- MgZnF4 (space group Cmmm), +0.8% uniaxial strain along [010]: HSE06@PBE calculated electronic band gap 7.71 eV
- GaAlSb2 (space group P3m1): r2SCAN0 calculated electronic band gap 1.73 eV
- TlAgNiF4 (space group I4mm), with the lattice vectors of TlNaNiF4: LDA+U calculated electronic band gap 2.06 eV
- Pt2GeSi (space group P4/mmm): DFT-LDA calculated electronic band gap 0.00 eV
- In2Ga2N3As (space group Pm), -0.75% axial strain in the [100] direction: HSE06 hybrid DFT (remark: doubtful: the step to a band edge, which was taken from another method's bands, may not hold here) calculated electronic band gap 0.00 eV
- Ge3SSeTe (space group Cm), +2.4% axial strain in the [001] direction: DFT (PBEsol) calculated electronic band gap 0.16 eV
- AuGaSeTe (space group P3m1), at 2 GPa: HSEsol calculated electronic band gap 0.00 eV
- Bi3Te2Se (space group P3m1), uniaxial ε_[1-100] = -4.5%, ε_⊥ = 0: optB86b-vdW calculated electronic band gap 0.00 eV
- GeSe, two-dimensional crystal: DFT (PBEsol) calculated electronic band gap 0.85 eV
- WZ InP: GW (G0W0@PBE) calculated electronic band gap 1.27 eV; vs lab value: InP (P63mc): band gap = 1.42 eV (nanostructure, 300 K, photoluminescence)
- K4AgAuBi2 (space group C2/m): HSE06@PBE calculated electronic band gap 1.43 eV
- L10-ordered MnGa, at 3 GPa: r2SCAN meta-GGA calculated electronic band gap 0.00 eV
- AgBiCl4 (space group C2/m): r2SCAN+D3(BJ) calculated electronic band gap 1.97 eV
- WS2, two-dimensional crystal, +1.2% in-plane biaxial strain: GLLB-SC calculated electronic band gap 2.38 eV
- α-La2S3: HSE03 calculated electronic band gap 1.39 eV; vs lab value: La2S3 (phase not stated): band gap = 2.8 eV
- GaScO3 (space group R3c), on the lattice of GaAlO3: HSEsol calculated electronic band gap 7.31 eV
- chalcopyrite-type LiPN2: r2SCAN meta-GGA calculated electronic band gap 4.32 eV
- MgCd2ZnO4 (space group P3m1): DFT (PBEsol) (remark: doubtful: the gap is so narrow that the bands may be crossed or inverted) calculated electronic band gap 0.09 eV
- MoSe2, two-dimensional crystal: HSE06 hybrid DFT calculated electronic band gap 2.06 eV
- Ca2ZrSnO6 (space group I4/m), with the lattice vectors of Ca2ZrTiO6: PBEsol0 calculated electronic band gap 6.80 eV
- Ba2Hf2O5S (space group Pmmm): DFT (PBE) calculated electronic band gap 2.23 eV
- LaYAl2O6 (space group I-42m): SCAN calculated electronic band gap 4.22 eV
- Lu4PdCd (space group F-43m): BLYP calculated electronic band gap 0.00 eV
- Nb2AsP (space group Imm2), -2.25% biaxial strain in the (001) plane, other dimensions held: LAK calculated electronic band gap 0.00 eV